Calculated properties

Formula, Symmetry, Case, Theory, Remark, Result, lab value
Ca2IrAgC, P4/mmm, -, vdW-DF-cx, -, density of states within about 0.2 eV of the Fermi level 0.361 states/eV per atom, -
tetragonal Al3CuAg, "I4mm, no. 107", -, rev-vdW-DF2, -, density of states within about 0.2 eV of the Fermi level 0.336 states/eV per atom, -
rhombohedral mercury(II) oxide, "R3m, no. 160", on the lattice of CdO, hybrid DFT (HSE06), -, density of states within about 0.2 eV of the Fermi level 0.046 states/eV per atom, -
hexagonal Ga3Pt2Sr, "P6/mmm, no. 191", -, hybrid DFT (HSE06), -, density of states within about 0.2 eV of the Fermi level 0.498 states/eV per atom; shear modulus (Hill average) 38.54 GPa; Young's modulus (Hill average) 102.9 GPa; elastic constant C11 133.8 GPa; elastic constant C12 64.68 GPa; elastic constant C13 92.68 GPa, -
tetragonal Ge2N2S, "I4/mmm, no. 139", -, DFT (r2SCAN), -, density of states within about 0.2 eV of the Fermi level 0.300 states/eV per atom, -
tetragonal AuCaSr2, "P4mm, no. 99", -, DFT-PBEsol, -, density of states within about 0.2 eV of the Fermi level 0.855 states/eV per atom; shear modulus (Hill average) 13.43 GPa; Young's modulus (Hill average) 33.95 GPa; elastic constant C11 50.96 GPa; elastic constant C12 10.17 GPa; elastic constant C13 14.20 GPa, -
trigonal Al4N3P, "P3m1, no. 156", at 3 GPa, DFT (LDA), -, density of states within about 0.2 eV of the Fermi level 0.055 states/eV per atom, -
rock-salt zirconium nitride, -, -, DFT (r2SCAN), -, "density of states within about 0.2 eV of the Fermi level 0.326 states/eV per atom; mean Fermi velocity 10.40 10⁵ m/s; Drude plasma energy (mean over directions) 8.888 eV; resistivity times mean free path, ρλ (mean over directions) 6.732 10⁻¹⁶ Ω m²", "ZrN (Fm-3m): plasma energy 8.08 eV (film, Drude-Lorentz fit to a published dielectric function)"
tetragonal In6Ir, "P4/mmm, no. 123", +1.5% biaxial strain in the (110) plane, DFT-PBEsol, doubtful, density of states within about 0.2 eV of the Fermi level 0.475 states/eV per atom, -
tetragonal GaIr2Mg, "P4/mmm, no. 123", +0.75% biaxial strain in the (100) plane, r2SCAN+rVV10, -, "density of states within about 0.2 eV of the Fermi level 0.252 states/eV per atom; mean Fermi velocity 9.521 10⁵ m/s; energy relative to the unstrained cell 1.869 meV/atom; mean in-plane stress, positive in tension 2.901 GPa", -
cubic AlFeCo2, "Fm-3m, no. 225", "-3.6% uniaxial strain along [001], other dimensions held", DFT-PBEsol, -, "density of states within about 0.2 eV of the Fermi level 0.307 states/eV per atom; mean Fermi velocity 5.551 10⁵ m/s; spin polarisation near the Fermi level 38.08 %; largest spin moment on one atom 2.687 μB; energy relative to the unstrained cell 14.37 meV/atom; uniaxial stress, positive in tension -12.07 GPa", "CoFe0.5Al0.5 (Pm-3m): ordered moment 2.68 μB (film, 10 nm, for Fe, 300 K, XMCD sum rules)"
triclinic TiZrHfTeSe5, "P1, no. 1", -, optB88-vdW, -, density of states within about 0.2 eV of the Fermi level 0.172 states/eV per atom, -
hexagonal MoNbSi, "P-62m, no. 189", -, hybrid DFT (HSE06), -, density of states within about 0.2 eV of the Fermi level 0.263 states/eV per atom; shear modulus (Hill average) 130.2 GPa; Young's modulus (Hill average) 331.1 GPa; elastic constant C11 412.7 GPa; elastic constant C12 172.1 GPa; elastic constant C13 158.8 GPa, -
Ir5Al4Ge, P4/mmm, -1% uniaxial strain along [110], DFT (r2SCAN), -, density of states within about 0.2 eV of the Fermi level 0.283 states/eV per atom, -
hexagonal Cd4PdSr, "P-6m2, no. 187", -, hybrid DFT (HSE06), -, density of states within about 0.2 eV of the Fermi level 0.435 states/eV per atom; shear modulus (Hill average) 21.90 GPa; Young's modulus (Hill average) 57.83 GPa; elastic constant C11 77.03 GPa; elastic constant C12 34.22 GPa; elastic constant C13 41.15 GPa, -
hexagonal GaSi5, "P-6m2, no. 187", on the lattice of GaAl5, DFT (r2SCAN), -, "density of states within about 0.2 eV of the Fermi level 0.414 states/eV per atom; Drude plasma energy (mean over directions) 12.60 eV; Drude plasma energy (in the basal plane) 13.91 eV; Drude plasma energy (along c) 9.469 eV; resistivity times mean free path, ρλ (mean over directions) 5.063 10⁻¹⁶ Ω m²; resistivity times mean free path, ρλ (in the basal plane) 4.301 10⁻¹⁶ Ω m²", -
HfPd5Al, P4/mmm, -, DFT (LDA), -, density of states within about 0.2 eV of the Fermi level 0.178 states/eV per atom, -
rhombohedral InZnAuBa, "R3m, no. 160", -, hybrid DFT (HSE06), -, density of states within about 0.2 eV of the Fermi level 0.679 states/eV per atom; mean Fermi velocity 4.258 10⁵ m/s, -
hexagonal AlTaHfC, "P-6m2, no. 187", -, hybrid DFT (HSE06), -, density of states within about 0.2 eV of the Fermi level 0.251 states/eV per atom, -
hexagonal VTi2C, "P6_3/mmc, no. 194", -, r2SCAN+D3(BJ), -, density of states within about 0.2 eV of the Fermi level 0.991 states/eV per atom, -
tetragonal Zr3Mg, "I4/mmm, no. 139", -0.75% biaxial strain in the (001) plane, DFT (LDA), "doubtful: the average over energy may be far from the value at the Fermi level itself, and can even change the other way", density of states within about 0.2 eV of the Fermi level 0.825 states/eV per atom, -
cubic RuNb3, "Fm-3m, no. 225", -, AM05+SOC, -, density of states within about 0.2 eV of the Fermi level 0.565 states/eV per atom, -
orthorhombic Ru3Mo5, "Cmmm, no. 65", -, hybrid DFT (HSE06), -, density of states within about 0.2 eV of the Fermi level 0.708 states/eV per atom, -
Zn, C2/m, -, HISS, -, density of states within about 0.2 eV of the Fermi level 0.142 states/eV per atom; energy relative to the hcp structure 15.95 meV/atom, -
Zr2SiP3, P-4m2, -, TM, -, density of states within about 0.2 eV of the Fermi level 0.263 states/eV per atom, -
monoclinic AlZnNi3Ca, "P2/m, no. 10", -1.5% uniaxial strain along [100], AM05, -, "density of states within about 0.2 eV of the Fermi level 0.560 states/eV per atom; energy relative to the unstrained cell 1.483 meV/atom; uniaxial stress, positive in tension -2.195 GPa", -
tetragonal Al5PtRh4, "P4/mmm, no. 123", -, rSCAN, -, density of states within about 0.2 eV of the Fermi level 0.273 states/eV per atom, -
cubic InRh2Mg, "Fm-3m, no. 225", -, r2SCAN+SOC, -, density of states within about 0.2 eV of the Fermi level 0.320 states/eV per atom, -
Sr3Tl2As4, C2/m, -, DFT-PBEsol, -, density of states within about 0.2 eV of the Fermi level 0.127 states/eV per atom, -
tetragonal PdPtRu2, "P4/mmm, no. 123", -, DFT (r2SCAN), -, density of states within about 0.2 eV of the Fermi level 1.481 states/eV per atom; mean Fermi velocity 3.771 10⁵ m/s, -
rhombohedral PbSi3Ge4, "R3m, no. 160", "-2.25% biaxial strain in the (0001) plane, other dimensions held", hybrid DFT (HSE06), -, "density of states within about 0.2 eV of the Fermi level 0.108 states/eV per atom; energy relative to the unstrained cell 13.13 meV/atom; mean in-plane stress, positive in tension -4.198 GPa", -
orthorhombic Sc3Sb2Se, "Immm, no. 71", -1.2% uniaxial strain along [100], hybrid DFT (HSE06), -, "density of states within about 0.2 eV of the Fermi level 0.289 states/eV per atom; energy relative to the unstrained cell 1.101 meV/atom; uniaxial stress, positive in tension -1.236 GPa", -